DFT results

gallium arsenide, uniaxial strain ε = -1.2% along [110] / PET-OMAD-S (machine-learned potential) / min. optical phonon freq. at Γ (imag. as negative): 256.4 cm^-1
NaNbS2 (P6_3/mmc) / PBEsol (remark: without LO-TO splitting) / highest optical phonon frequency at Γ: 419 cm^-1
TiRh3 (Pm-3m) / r2SCAN / volume: 13.9 Å3/atom [experimental value: volume 13.96 Å³/atom (diffraction)]
Rb4BrF3 (Pm-3m) / revPBE / frequency of the highest optical mode at Γ in the computed cell: 177.3 cm^-1
ditantalum silicide (P-3m1) / PBEsol / enthalpy of formation: -0.02 eV/atom [experimental value: Ta2Si (I4/mcm): formation enthalpy -30 kcal/mol (298 K)]
cadmium metaphosphate (P-31m) / r2SCAN / calculated VBM–CBM gap: 4.86 eV
GaAl2Sb3 (P3m1) / PBEsol / min. optical phonon freq. at Γ (imag. as negative): 42.54 cm^-1 / direction-averaged lattice contribution to the thermal conductivity at 300 K: 31.78 W/mK / κL (⊥ c, 300 K): 33.75 W/mK / c-axis component of the lattice thermal conductivity tensor at 300 K: 27.84 W/mK / mean κ_lat of the monoisotopic crystal at T = 300 K: 32.36 W/mK
bcc lithium, (111) in-plane biaxial strain of -1.5% / r2SCAN / calculated VBM–CBM gap: 0.00 eV [experimental value: unstrained Li (bcc, Im-3m): band gap 0 eV (a metal, no gap)]
beryllium telluride (F-43m) / PBEsol / volume: 22.1 Å3/atom
CaAgTeF (P4/nmm) / LDA / electron effective mass: 0.22 m0
calcite calcium carbonate (R-3c), (0001) in-plane biaxial strain of +1.6% / HSE06@PBE / calculated direct gap Eg,dir: 7.415 eV
nickel disilicide (Fm-3m), uniaxial strain ε = -2.25% along [001] / PBE / volume: 13.4 Å3/atom [experimental value: unstrained NiSi2 (Fm-3m): volume 13.17 Å³/atom (diffraction)]